Q: What does GGA-PBEsol give for cubic La2O3 (Ia-3)?
A: The atomic volume is 17.9 Å³ per atom.
In the lab, it shows a volume of 18.62 Å³/atom (diffraction).

Q: What does BEEF-vdW give for LiGaSe₂ (Pna2₁, no. 33)?
A: The atomic volume is 24.4 Å³ per atom.
In experiments on it, the volume is 22.98 Å³/atom (diffraction).